First-principles data

Calculations on Co8 Ti1 Y3 in R3m (at 2.5 GPa) with OFR2 (remark: doubtful) yield a magnetization M of 0.6 Bohr magnetons per atom.

Measurements on CrTe2 (P-3m1) find a saturation moment per atom of 0.5667 μB. With GGA-PBEsol, we obtain for chromium ditelluride (CrTe2) in C2/m (spins 120° spiral) a magnetization M of 0.0 Bohr magnetons per atom.

With LDA, we obtain for RhPtNiGa in F-43m (+2.25% biaxial strain in the (110) plane, other dimensions held) a magnetization M of 0.2 Bohr magnetons per atom.

With LDA, we obtain for Al4 Co1 Fe3 in P4/mmm a magnetization M of 0.2 Bohr magnetons per atom.

With HSE, we obtain for Dy1 Po1 in R-3m a magnetization M of 0.0 Bohr magnetons per atom.

With GGA-PBEsol, we obtain for Mn2 Ni3 Pt3 in P1 a magnetization M of 0.0 Bohr magnetons per atom.

With HSE, we obtain for Ag3 Al3 Co2 in P4/mmm a magnetization M of 0.3 Bohr magnetons per atom.

Calculations on FeRh4ZnIn2 in P4/mmm with rVV10 yield a magnetization M of 0.5 Bohr magnetons per atom.

With r²SCAN, we obtain for Co6 Ta1 W1 in Pmm2 (+1% biaxial strain in the (001) plane) a magnetization M of 0.5 Bohr magnetons per atom.

Calculations on La1 Mo1 O4 in I41/a with r²SCAN yield a magnetization M of 0.2 Bohr magnetons per atom.

Calculations on Cr4Al11 in P-1 with GGA-PBEsol yield a magnetization M of 0.3 Bohr magnetons per atom.

With GGA-PBEsol, we obtain for Fe1 Tl3 in P42/mnm a magnetization M of 0.5 Bohr magnetons per atom.